Al3Ga2N5 (space group Imm2) by r²SCAN -> average electron effective mass 0.26 m_0
Si2TaW (space group P-6m2) by BEEF-vdW -> E_form -0.1 eV per atom
Br5Cs2ITi (space group I4mm), -1% equibiaxial strain in (110) by r²SCAN -> volume 37 Å³/atom
HfCu3Se3S (space group R3m) by GGA-PBEsol -> volume 22 Å³/atom
Ga2Si2O7 (space group C2/m) by DFT-LDA (remark: doubtful) -> harmonic average of the effective mass of holes over crystal directions 1.544 m_0
NbTaVW (space group F-43m) by GGA-PBEsol -> θD from the mean sound velocity 286.5 K
LaRuC2 (space group Amm2) by HSE -> density of states within about 0.2 eV of the Fermi energy 0.292 states/eV per atom, Fermi velocity averaged over the Fermi surface 4.816 10⁵ m/s
AgMgSe4Zn2 (space group I-42m) by GGA-PBEsol -> C11 55.58 GPa, C12 56.38 GPa, C13 54.04 GPa, C33 80.78 GPa, C44 18.89 GPa
CdNi6V (space group P4/mmm) by r²SCAN -> crystallographic density Dx 9.202 g/cc, mean nearest-neighbour distance 2.472 Å, unit cell dimension a 3.609 Å, c lattice constant 7.142 Å, mean bond length between the V site and its 12 nearest neighbours 2.481 Å
B2NP (space group P-4m2), at 2 GPa by AM05 -> theoretical direct band gap 0.296 eV
K2Na2SSe (space group P4mm) by Hartree-Fock -> volume 30 Å³/atom
BiO6Ra2Sc (space group Fm-3m) by GGA-PBEsol -> volume 15 Å³/atom
HgNaPS4 (space group I-4) by r2SCAN+SOC -> average electron effective mass 0.49 m_0
Mg3STe2 (space group Cc), +0.75% equibiaxial strain in (001) by DFT-LDA -> volume 29 Å³/atom
MnS2 (space group R-3m), (0001) biaxial strain, ε∥ = +3.6%, ε⊥ = 0 by HSE -> theoretical energy band gap 0.3 eV; vs expt.: unstrained MnS2 (Pa-3): band gap 2.0 eV (approximate value quoted from Zhou et al.)
N3V2Zr (space group P4/mmm) by r²SCAN -> crystallographic density Dx 6.297 g/cc, mean nearest-neighbour distance 2.090 Å, unit cell dimension a 3.104 Å, c lattice constant 12.87 Å, mean bond length between the V site and its 6 nearest neighbours 2.167 Å
MgZnIn2F6 (space group Fm-3m) by r²SCAN -> lowest zone-centre optic mode frequency (negative when imaginary) 34.52 cm-1, mean high-frequency relative permittivity 3.656, directionally averaged long-wavelength refractive index 1.912, optical birefringence (extraordinary minus ordinary) 0.000
Rb2CaMgF6 (space group Fm-3m) by r2SCAN+D3(BJ) -> low-frequency dielectric constant 7
HfSn2 (space group I4/mmm), lattice parameters set to NbSn2 values by GGA-PBEsol -> density of states within about 0.2 eV of the Fermi energy 0.802 states/eV per atom, Fermi velocity averaged over the Fermi surface 5.235 10⁵ m/s, direction-averaged ωp 6.059 eV, Drude plasma frequency for light polarized in the basal plane 6.111 eV, c-axis Drude plasma frequency 5.953 eV, direction-averaged ρλ 8.982 10⁻¹⁶ Ω m²
NiPt3Au4 (space group R-3m) by DFT-LDA -> density of states within about 0.4 eV of the Fermi energy 0.973 states/eV per atom, spin polarization ratio near the Fermi energy -21.39 %, maximum local spin moment 0.439 Bohr magnetons
As2NiSrTi (space group I-4m2) by r²SCAN -> E_form -1.0 eV per atom
TiW2 (space group Cmme) by rMS-RPBEl -> density of states within about 0.2 eV of the Fermi energy 1.049 states/eV per atom
SSeTe4Zr3 (space group P3m1) by DFT-LDA -> density of states within about 0.2 eV of the Fermi energy 0.258 states/eV per atom
Al8Ir2RhTi (space group P4/mmm) by r²SCAN -> density of states within about 0.4 eV of the Fermi energy 0.421 states/eV per atom
Au2Si5Sr2Zn (space group Amm2), +1% strain along the [100] axis, no transverse cell relaxation by r²SCAN -> density of states within about 0.2 eV of the Fermi energy 0.347 states/eV per atom, E(ε) − E(0) 0.581 meV/atom, longitudinal stress in uniaxial tension (+) or compression (−) 1.055 GPa
Li9NSe3 (space group Pm-3m) by GGA-PBEsol -> low-frequency dielectric constant 11
AuPbPr (space group P6_3mc) by WC -> density of states within about 0.2 eV of the Fermi energy 1.997 states/eV per atom, spin polarization ratio near the Fermi energy 69.24 %, maximum local spin moment 2.515 Bohr magnetons
AgCaClS (space group R-3m), lattice parameters set to CaAgSeCl values by HSEsol -> theoretical direct band gap 2.779 eV
Rh3Ru (space group P4/mmm) by HSE -> theoretical energy band gap 0.0 eV
GeSi3 (space group Pmmn), +1.5% biaxial strain in the (001) plane by MACE-MPA-0 (machine-learned potential) -> volume 21 Å³/atom
F6PdZr (space group R-3) by GGA-PBEsol -> E_form -2.6 eV per atom
CMo2 (space group R-3m) by GAM (remark: without LO-TO splitting) -> highest optical phonon frequency at Γ 629 cm-1